Computed values

Compound  Space group  Case  Theory  Remark  Result  lab value
Cd₂Hg₂SeS₂Te  Pm  -  r2SCAN meta-GGA  doubtful: differences from other cells or methods may come from unequal k-meshes, smearings or other settings  lowest ω_opt(Γ) (< 0 if imaginary) 13.59 cm⁻¹  -
HfTiRuN3  I4mm  -  GGA-PBEsol  without LO-TO splitting  highest Γ-point phonon frequency 685 cm⁻¹  -
Sr2TaNO3  Cmcm  -  HSE06 hybrid DFT  -  mean atomic volume 14.7 Å³ per atom  -
Na2SeO4  I-42m  -  GGA-PBEsol  -  lowest ω_opt(Γ) (< 0 if imaginary) 93.90 cm⁻¹; orientationally averaged electronic relative permittivity ε_r,∞ 2.149; static refractive index n(0) averaged over directions 1.466; double refraction (n_e − n_o) 0.007  Na2SeO4 (Fddd): refractive index = 1.506 (powder, at 589 nm, least principal value, grain immersion)
Li₂Zn₂PSb  R3m  -  r2SCAN meta-GGA  -  direction-averaged hole mass m_h (harmonic mean) 0.167 m0; Hill shear modulus 38.09 GPa; isotropic Young's modulus in the Voigt–Reuss–Hill (VRH) scheme 93.19 GPa; single-crystal elastic constant C11 103.4 GPa; single-crystal elastic constant C12 35.05 GPa  -
BaY₄Ca  P4/mmm  -  WC  -  lowest ω_opt(Γ) (< 0 if imaginary) 40.26 cm⁻¹  -
CrB-type NiB  -  -4.5% uniaxial strain along [010]  MACE-MPA-0 (machine-learned potential)  -  lowest ω_opt(Γ) (< 0 if imaginary) 211.4 cm⁻¹  -
GeSc₄STe₆  P3̄m1  -  r2SCAN+rVV10  without LO-TO splitting  highest Γ-point phonon frequency 277 cm⁻¹  -
Zr₂Sn  Cmmm  -  SevenNet-0 (machine-learned potential)  -  lowest ω_opt(Γ) (< 0 if imaginary) 64.33 cm⁻¹  -
BeZn₂SeTe₂  Imm2  -  r2SCAN-L  -  theoretical energy band gap 1.98 eV  -
Ca₃SSe₂  P3̄m1  -  MS2  -  theoretical energy band gap 2.54 eV  -
SrSc₂O₄  Fd3̄m  -  HISS  -  theoretical energy band gap 6.18 eV  -
In₅AlP₄As₂  P3m1  +0.8% biaxial strain in the (0001) plane  GFN1-xTB (tight binding)  -  lowest ω_opt(Γ) (< 0 if imaginary) 23.62 cm⁻¹  -
CuNbGe  I4/mmm  -  r2SCAN meta-GGA  -  E_f -0.33 eV/atom  -
NaS  P1̄  on the lattice of NaSe  GW (G₀W₀@HSE06)  -  theoretical energy band gap 4.17 eV  -
CdSbP  C2  -  r2SCAN-L  doubtful: it includes the strain energy of another functional's geometry  E_f -0.06 eV/atom  -